Computed values

Task: estimate the r2SCAN+rVV10 result for Ba2Cd2HNd2 [#115].
Answer: ρ 5.79 g/cm^3, E_compound − E_competing phases 15 meV/atom and total density of states (TDOS) at E_F 0.76 per eV per atom

Task: estimate the r2SCAN result for MnWZr [#74].
Answer: highest magnetic moment on any atom 2.47 μ_B, μ_0M_s 0.00 T, absolute spin polarisation at the Fermi level 0.00 % and energy gain of the FM state over the most stable alternative spin configuration -63 meV per magnetic atom

Task: estimate the r2SCAN+U+rVV10 result for the (011) facet of cupric sulfate (CuSO4) [#62].
Answer: ionisation energy 8.08 eV

Q: What does r2SCAN give for Al4C4Si [#186]?
A: The cell volume per atom is 11.2 Å³/atom.
Measurements on it find a volume of 11.20 Å³/atom (298 K, diffraction).